First-principles data

HfZr3Se6Te2 [P3m1], +1.5% biaxial strain in the (0001) plane, other dimensions held by r2SCAN+D3(BJ) -> calculated band gap 0.0 eV
tetragonal AgSrBa2 [P4mm] by vdW-DF3-opt2 -> calculated band gap 0.0 eV
tetragonal Si4C3Ge [I-42m], +1% [110] uniaxial strain, lateral dimensions fixed by HSE06 hybrid DFT -> calculated band gap 0.8 eV
orthorhombic PbHf [Cmcm] by r2SCAN+SOC -> calculated band gap 0.0 eV
WRu2Cu [Fm-3m] by HISS -> calculated band gap 0.0 eV
tetragonal TaScCa2O6 [P4/mmm] by HSE06 hybrid DFT -> calculated band gap 4.5 eV
orthorhombic zirconium germanate [Cmmm], biaxially strained by -3% in the (001) plane by DD-PBE0 -> calculated band gap 3.7 eV
orthorhombic InHg2KSe4 [I222] by ωB97X -> calculated band gap 6.3 eV
1T-TiTe2 [P-3m1] by HSE06+D3(BJ) -> calculated band gap 0.0 eV; vs observed: band gap 0 eV (metallic, no gap)
orthorhombic AuKRbSb [Ama2] by N12-SX -> calculated band gap 1.5 eV
monoclinic Pd3TeS3Se2 [Cm], cell parameters taken from Pt3TeS3Se2 by DFT-LDA -> calculated band gap 0.0 eV
trigonal ordered Hf0.5Ti1.5GeC3 [P3m1] by HSE06 hybrid DFT -> calculated band gap 1.6 eV
trigonal Co6N [P-31m] by r2SCAN meta-GGA -> calculated band gap 0.0 eV
hexagonal Rh3W [P6_3/mmc] by MVS -> calculated band gap 0.0 eV
B5Al3P5As3 [P3m1] by HSE06 hybrid DFT -> calculated band gap 0.5 eV
Cu2GaAlSe4 [I-4], +3.6% shear strain between [110] and [001] by WC -> calculated band gap 0.4 eV; vs observed: unstrained CuAl0.5Ga0.5Se2 (alloy): band gap 2.21 eV (single crystal, 10 K, from A exciton series, wavelength-modulated reflectivity)
Ta2WVS8 [Pmm2] by rVV10 -> calculated band gap 0.0 eV
LiNbOsPb [F-43m] by M11 -> calculated band gap 5.2 eV
triclinic Al2MnS2Se2 [P1] by r2SCAN meta-GGA -> calculated band gap 2.4 eV
rhombohedral InNa2CsCl6 [R3] by r2SCAN meta-GGA -> calculated band gap 4.1 eV
Ti2PtNiAl2 [P-6m2] by HISS -> calculated band gap 0.0 eV
orthorhombic Al2SrSe4 [Cccm] by AM05 -> calculated band gap 3.0 eV
rhombohedral CdCaBr2 [R-3m] by HSE06 hybrid DFT -> calculated band gap 2.2 eV
trigonal SnNb2SSe5 [P3m1] by MS2 -> calculated band gap 0.0 eV
InGaSc2N4 [R3m] by HSE06 hybrid DFT -> calculated band gap 2.4 eV
PdAl [Pm-3m], on the lattice of PdCu by HSE06 hybrid DFT -> calculated band gap 0.0 eV
hexagonal NaBrF2 [P6_3/mmc], under 4 GPa pressure by HSE06 hybrid DFT -> calculated band gap 2.9 eV
tetragonal Al2TaHf [P4/mmm] by optB88-vdW -> calculated band gap 0.0 eV
orthorhombic ordered LaNiAs0.5P0.5 [Amm2] by HSE06 hybrid DFT -> calculated band gap 0.0 eV
orthorhombic In4BSb5 [Imm2] by N12 -> calculated band gap 0.0 eV
orthorhombic Ni4TaHfSi4 [Cmmm], under 10 GPa pressure by r2SCAN meta-GGA -> calculated band gap 0.0 eV
orthorhombic Sr3SeTe2 [Immm] by DD-PBE0 -> calculated band gap 2.9 eV